* triclinic Ag₂Ga₂SSe₃ (space group P1), P1 order with 58% unlike pairs: GGA-PBEsol configurational energy (C2 ordering taken as zero) 62.62 meV/atom
* RuAgF6 (space group R-3), +1.2% uniaxial strain along [0001]: r²SCAN V/N 14 Å³ per atom
* hexagonal NbPtIn (space group P6̄2m): GGA-PBEsol formation energy -0.3 eV/atom
* monoclinic Na₅AgAs₂S₈ (space group Pm), -1.5% uniaxial strain along [010]: PET-OMAD-S (machine-learned potential) V/N 25 Å³ per atom
* hexagonal PdS (space group P6₃/mmc), -2% biaxial strain in the (0001) plane: MACE-MPA-0 (machine-learned potential) E_strain 1.899 meV/atom, average in-plane stress (σ_xx + σ_yy)/2 (tensile > 0) -0.719 GPa
* trigonal Cd₄HgZnTe₆ (space group P3m1): SG4 average electron effective mass 0.04 m_e
* tetragonal Li₂MgCdBi₂ (space group P4̄m2): r²SCAN (remark: doubtful: the gap is so narrow that the bands may be inverted) hole effective mass (harmonic mean over directions) 0.055 m_e
* tetragonal Ba₂TiRuO₆ (space group P4/mmm): WC density of states within about 0.2 eV of the Fermi energy 0.415 states/eV per atom
* tetragonal NiIn₄Ag (space group P4/mmm), +0.5% biaxial strain in the (001) plane: MACE-MPA-0 (machine-learned potential) E_strain 0.232 meV/atom, average in-plane stress (σ_xx + σ_yy)/2 (tensile > 0) 0.351 GPa
* monoclinic CBr₃F₃Ge (space group C2/m), at 4 GPa: HSE06+D3 calculated energy gap 4.6 eV
* hexagonal VC (space group P6₃/mmc), started as wurtzite: HSE calculated energy gap 0.0 eV; vs lab value: VC (NaCl type, Fm-3m): band gap 0 eV (a metal, no gap)
* rhombohedral V₄WC₄N (space group R3̄m): GGA-PBEsol V/N 9 Å³ per atom
* tetragonal Fe₇Co₃PdNi₃ (space group P4mm): PET-OMat-S (machine-learned potential) elastic stiffness coefficient c44 104.7 GPa, Poisson's ratio (Voigt–Reuss–Hill average) 0.335, longitudinal wave velocity of the polycrystalline aggregate 5.389 km/s, polycrystalline transverse sound velocity 2.688 km/s, Debye temperature Θ_D from the average sound velocity 395.1 K
* 1T-SiTe₂ (space group P3̄m1), -1.2% uniaxial strain along [1-100]: HSE06+D3(BJ) average v_F 5.759 10⁵ m/s, E_strain 0.780 meV/atom, uniaxial stress (tension positive) -0.921 GPa
* M-GdNbO₄, -1% uniaxial strain along [010]: PBE0 largest single-site spin moment (m_max) 6.940 Bohr magnetons
* tetragonal Ga₂AlAs₃ (space group I4̄m2), +2.4% biaxial strain in the (001) plane: HSE06@PBE calculated energy gap 1.2 eV
* orthorhombic Cu₂GeSe₃, +2.25% uniaxial strain along [010]: r²SCAN V/N 22 Å³ per atom; vs lab value: unstrained Cu2GeSe3 (Cc): volume 21.48 Å³/atom (293 K, diffraction)
* monoclinic C₄S₆ (space group P2₁/c), -3% biaxial strain in the (010) plane: DD-RSH-CAM calculated energy gap 3.3 eV
* tetragonal Fe₂CoNi (space group P4/mmm), on the lattice of Fe2NiPt: EAM (force field) G_H 39.45 GPa, VRH-averaged elastic modulus E 107.0 GPa, elastic stiffness coefficient c11 137.2 GPa, elastic stiffness coefficient c12 122.5 GPa, elastic stiffness coefficient c13 109.4 GPa, elastic stiffness coefficient c33 155.3 GPa
* triclinic C₄H₈N₁₀O₈ (space group P1̄), at 1 GPa: r2SCAN+D3(BJ) calculated E_g (direct) 2.889 eV
* tetragonal Ta₂CrRu (space group P4/mmm): GGA-PBEsol lowest Γ-point phonon frequency excluding acoustic modes (imaginary reported as negative) 99.10 cm^-1
* hexagonal PdSe (space group P6₃/mmc): DFT-LDA formation energy -0.3 eV/atom
* rhombohedral CaBi₂S₄ (space group R3̄m): LDA (VWN) hole effective mass (harmonic mean over directions) 0.910 m_e
* HfGeW2Si2 (space group Amm2): r²SCAN formation energy 0.1 eV/atom
* rhombohedral Cd₄La₃LuPd₈ (space group R3̄m): GGA-PBEsol V/N 21 Å³ per atom
* rhombohedral Ag₃VS₃Te (space group R3m): r²SCAN formation energy -0.4 eV/atom
* rhombohedral TiNb₃W₃Al (space group R3), -0.75% uniaxial strain along [11-20]: HSE calculated energy gap 0.0 eV
* trigonal Mg₂In₂O₃Te₂ (space group P3̄m1): BEEF-vdW (remark: doubtful) density of states within about 0.2 eV of the Fermi energy 0.354 states/eV per atom
* trigonal MnIr₃Al₂ (space group P3̄m1): DFT-LDA net spin moment 0.7 μ_B/atom
* monoclinic Na₂AuGaF₆ (space group C2/m), -0.5% biaxial strain in the (100) plane: HSE calculated E_g (direct) 4.723 eV, E_strain 0.270 meV/atom, average in-plane stress (σ_xx + σ_yy)/2 (tensile > 0) -0.263 GPa
* hexagonal AlB₃N₃P (space group P6̄m2): rev-vdW-DF2 photon energy at which the absorption coefficient reaches 10 μm⁻¹ 2.079 eV, reflectance R at λ = 589 nm 27.95 %, refractive index at 589 nm 3.159, imaginary refractive index (589 nm) 0.490, refractive index at 193 nm 1.973, imaginary refractive index (193 nm) 1.498
* cubic GaS (space group Fm3̄m): DFT-LDA K_0 85 GPa; vs lab value: GaS (P63/mmc): bulk modulus 37 GPa